Calculated properties

- rhombohedral lanthanum aluminate (space group R-3c), +0.75% [1-100]/[11-20] shear strain: GW (G0W0@HSE06) (remark: doubtful: the cell may not be fully relaxed) computed smallest valence-to-conduction band gap at the same k-point 5.593 eV; vs observed: unstrained LaAlO3 (perovskite, R-3c): band gap = 5.6 eV
- Rb3AuI2 (space group Immm): DD-r2SCANH computed band gap 5.19 eV
- Sc2YN3 (space group Immm): r²SCAN average volume per atom 12.6 A^3/atom
- NaIn2GaI4 (space group P2/m), uniaxial strain ε = -1.5% along [001]: PBEsol strain energy per atom 0.342 meV atom⁻¹, σ_uniaxial (tensile > 0) -0.199 GPa
- BaRh2Sb2 (space group I4/mmm): TM average volume per atom 24.0 A^3/atom
- SnZn3Se3Te (space group P3m1): r²SCAN electron band mass 0.85 m0
- WCo2B4 (space group Immm): optB88-vdW density of states N(E) averaged over approximately EF ± 0.2 eV 0.251 states/eV per atom
- ordered Mg0.2Zn0.8O (space group R-3m): r²SCAN electron band mass 0.25 m0
- ordered Sc0.75Ga0.25N (space group I4/mmm), under 7.5 GPa pressure: PET-OMat-S+D3(BJ) (machine-learned potential) average volume per atom 10.5 A^3/atom
- cubic perovskite rubidium calcium chloride: HSE06 (remark: without LO-TO splitting) highest Γ-point phonon frequency 265 cm-1
- CsNaLiTaS4 (space group I-4), under 3 GPa pressure: PBEsol average volume per atom 24.3 A^3/atom
- V3Au2 (space group I4/mmm): PBEsol formation energy per atom -0.10 eV per atom
- Re2MoS3Se2Te (space group Cm): r2SCAN+D3(BJ) ρ 7.746 g/cc, average distance from each atom to its closest neighbor 2.421 Å, a 17.65 Å, cell length b 3.176 Å, c 6.764 Å, lattice parameter β (conventional cell) 106.0 deg
- barium carbonate (BaCO3) (space group C2/m): HISS+SOC computed band gap 6.89 eV
- LaYRu2Si2 (space group P4mm): BEEF-vdW average volume per atom 20.5 A^3/atom
- Ti3TaGe2 (space group P2/m): HSE12s+SOC computed band gap 0.00 eV
- Mg2CdZnSe3S (space group Cm): r²SCAN computed band gap 2.32 eV
- Co2TiAl (space group P4/mmm): r²SCAN density of states N(E) averaged over approximately EF ± 0.2 eV 0.299 states/eV per atom, average band velocity magnitude at EF 4.594 10⁵ m/s, spin polarization P close to the Fermi level 94.86 %, largest on-site spin moment 0.886 μ_B; vs observed: Co2TiAl (Fm-3m): ordered moment = 0.35 μB (for Co)
- CdMg2Se3 (space group Immm): DD-r2SCANH computed band gap 1.98 eV
- CaInVF6 (space group P312), uniaxially strained by -2.25% along [0001], zero transverse strain: HSE06 magnetization M 0.22 μB per atom
- M'-type gadolinium tantalate: PBEsol average volume per atom 12.4 A^3/atom; vs observed: volume = 12.61 Å³/atom (diffraction)
- Li2CdI4 (space group Cmmm): HSE06+BSE refractive index at λ = 589 nm from the Bethe–Salpeter equation 2.302
- ordered Cd0.25Mg0.75S (space group R3m), under 0.5 GPa pressure: r²SCAN (remark: without LO-TO splitting) highest Γ-point phonon frequency 402 cm-1
- magnesium selenide (MgSe) (space group P42/mnm), +3.38% [001]/[110] shear strain: PET-MAD-S 1.6 (machine-learned potential) strain energy per atom 1.450 meV atom⁻¹, τ 0.492 GPa
- Nb3TiC2Sn2 (space group P3m1): PET-OMAD-S (machine-learned potential) average volume per atom 15.3 A^3/atom
- NaBiHf2O6 (space group R3): HSE06 computed band gap 4.58 eV
- Nb6C2ON3 (space group Cm): r2SCAN+SOC density of states N(E) averaged over approximately EF ± 0.4 eV 0.147 states/eV per atom
- Ta5Mo (space group P-1): EAM (force field) average volume per atom 17.6 A^3/atom
- VMo2 (space group I4/mmm): PBEsol average volume per atom 14.5 A^3/atom
- Sn2ZrS2Se4 (space group P-3m1): CAM-B3LYP computed smallest valence-to-conduction band gap at the same k-point 4.028 eV
- RhPtAl2 (space group Fm-3m): r2SCAN+SOC average volume per atom 13.8 A^3/atom
- wurtzite ZnO (space group P63mc), -3% biaxial strain in the (10-10) plane: PBEsol+U lowest optical-branch frequency at the BZ center (negative for an imaginary mode) 96.65 cm-1